Benchmark for Li(NH3)B3H8 (Cc)

### Volume
| source | value | notes |
|---|---|---|
| r²SCAN+rVV10 | 8.42 Å³/atom | calculated |
| experiment | 9.41 Å³/atom | 200 K, diffraction |